KNaSi2O5 (P21/c): calculated and measured properties

### Volume
| source | value | notes |
|---|---|---|
| measured | 14.52 Å³/atom | diffraction |
| r²SCAN+rVV10 | 13.25 Å³/atom | calculated |
| r2SCAN | 13.54 Å³/atom | calculated |